KGa(SeO3)2 (Pnma): calculated and measured properties

Volume
- measured: 14.53 Å³/atom (173 K, diffraction)
- calculated, r²SCAN: 14.69 Å³/atom